perovskite bismuth indate (space group Pna21) | r2SCAN+D4 | minimum optical phonon frequency ω_min at the Γ point (imaginary modes negative) 66.21 1/cm | average high-frequency dielectric constant 5.461 | n_avg (long-wavelength limit, mean over directions) 2.337
zincblende boron phosphide, -1% (110) biaxial strain | PBEsol | volume per atom 11.4 Å³/atom [experiment: unstrained BP (F-43m): volume = 11.68 Å³/atom (diffraction)]
Ba2MnCo3Sb4 (space group C222) | PBEsol | density of electronic states g(E) within roughly 0.4 eV on either side of the Fermi level 0.897 states/eV per atom | near-EF spin polarization -21.89 % | maximum spin magnetic moment on a single atom 3.142 μB | formation energy referenced to the I4/mmm phases of BaCo2Sb2 and BaMn2Sb2 18.31 meV/atom | max. Γ phonon freq. (computed cell) 240.0 1/cm
Sr2CaRuS6 (space group I4/m) | PBEsol (remark: without LO-TO splitting) | highest phonon wavenumber at q = 0 (without LO–TO splitting) 394 1/cm